| crystal | symmetry | observed | theory | volume [Å³ per atom] |
|---|---|---|---|---|
| rhombohedral platinum(IV) selenide | R-3m, #166 | PtSe2 (P-3m1): volume = 20.18 Å³/atom (diffraction) | r²SCAN | 24 |
| NdIrSi3 | I4mm | - | r²SCAN | 18 |
| Sr7Hf(BO3)6 | R-3 | - | HSE06 | 14 |
| BaZn2V2O8 | P-3 | - | r2SCAN+U | 17 |
| trigonal Bi4MgTe7 | P-3m1, #164 | - | HSE06+D3 | 31 |
| InRuO4 | P2/c | - | r²SCAN | 12 |
| monoclinic Ag16PtSn7Se16S8 | Pm, #6 | - | r2SCAN+rVV10 | 25 |
| monoclinic ordered Hf0.875Zr0.125C2N4 | C2, #5 | - | r2SCANh | 16 |
| triclinic Cd8Zn3RhTe12 | P1, #1 | - | r2SCAN+rVV10 | 32 |
| KYTe2 | R-3m | - | r2SCANh | 36 |
| trigonal LGS | P3, #143 | - | r²SCAN | 13 |
| tetragonal ordered Mg0.5Cd0.5Se | P-4m2, #115 | - | r2SCAN+rVV10 | 27 |
| rhombohedral cadmium metastannate | - | - | HSE06 | 13 |
| monoclinic ordered K0.5Na1.5Ga2Se3 | C2/m, #12 | - | r2SCAN+rVV10 | 25 |
| trigonal ZnGaPS | P3m1, #156 | - | r²SCAN | 20 |
| La4Se7S | P1 | - | r2SCAN+rVV10 | 26 |
| Ti6ZnGa | P-6m2 | - | r²SCAN | 17 |
| Mg3ZnO4 | Pm-3m | - | HSE06 | 9 |
| cubic ReCo7Pd24 | Pm-3m, #221 | - | r²SCAN | 14 |
| rhombohedral K2CeTe3O12 | R-3m, #166 | - | r²SCAN | 16 |
| monoclinic Ba2SrWO6 | C2/m, #12 | - | HSE06 | 16 |
| hexagonal TbGa3 | P63/mmc, #194 | TbGa3 (Pm-3m): volume = 19.67 Å³/atom (diffraction) | r²SCAN | 19 |
| monoclinic Sr7CdTi12O32 | Cm, #8 | - | HSE06 | 13 |
| CaGaO(BO3) | Ccc2 | volume = 13.38 Å³/atom (diffraction) | HSE06 | 14 |
| rhombohedral NdBrF2 | R-3m, #166 | - | r2SCAN+rVV10 | 19 |
| triclinic CaAgF5 | P-1, #2 | - | r²SCAN | 16 |
| rhombohedral CaZr(SO4)3 | R3c, #161 | - | HSE06 | 16 |
| Hg3SeS2 | C2 | - | r2SCAN+rVV10 | 25 |
| cubic zinc(II) sulfate | F-43m, #216 | ZnSO4 (Pnma): volume = 11.55 Å³/atom (diffraction) | r2SCAN+rVV10 | 20 |
| tetragonal KMgBi | P4/nmm, #129 | - | r²SCAN | 34 |
| triclinic AgMnF6 | P-1, #2 | - | r2SCAN+U | 13 |
| orthorhombic diantimony triselenide | Pnma, #62 | volume = 27.09 Å³/atom (diffraction) | r2SCAN+rVV10 | 28 |